* TiCoNiSi₃ (space group R3m), Sc(Ti) defect, -1% biaxial strain in the (0001) plane (indexed on the ordered cell), 1 in 4: PBE substitution energy E_sub 0.57 eV
* C11b NbSi₂ (space group I4/mmm), Va(Nb)⁰ defect, calculated in a cell of 27 atoms: LDA mean outward relaxation of the nearest neighbours around the defect 0.037 Å, maximum host-atom displacement Δr_max 0.080 Å
* Sb₂Se₃ (space group Pnma): PBE+D3(BJ) mean atomic volume 26.4 Å³ per atom [measured: volume 26.92 Å³/atom (diffraction)]
* ordered Sn₀.₁₈₇₅Si₀.₁₈₇₅Ge₀.₆₂₅ (space group Imm2): PBE energy relative to the composition-weighted average of Sn₃Ge₅ and Si₃Ge₅ in their Amm2 forms 16.34 meV atom⁻¹
* MnSb₂F₁₂, Sn(Sb) defect in a sheet, 25% Sn-doped: r2SCAN (remark: doubtful) electron affinity χ 8.97 eV
* orthorhombic Cu2GeSe3 (space group Imm2), (100) surface, 8.0 Å film: PBE (remark: doubtful: it includes the strain energy of another functional's geometry) surface energy per unit area 0.23 J/m2
* In₃P₂Sb (100) surface (space group I-4m2), 6.5-Å-thick slab: HSE06 computed VBM–CBM gap 0.66 eV
* Ti₂Co₃Al₃ (space group R3m): EAM (force field) bulk modulus 88 GPa
* HfSSe (space group P3m1): PET-OMAD-S+D3(BJ) (machine-learned potential) mean atomic volume 21.4 Å³ per atom
* ordered Zr₀.₅Ti₀.₅N (space group P4/mmm), P(N) defect (next to 2 Ti and 4 Zr), substituted fraction x = 1/16: MACE-MPA-0 (machine-learned potential) substitution energy E_sub 2.70 eV
* CoNiSi₄ (space group Pmmn), Ru(Co) defect, substituted fraction x = 1/4: PBE D(E) averaged from about 0.4 eV below to about 0.4 eV above EF 0.239 states/eV per atom
* IrCoNiSi₆ (100) surface (space group I4mm), 7.7-Å-thick slab: r2SCAN work function φ 4.89 eV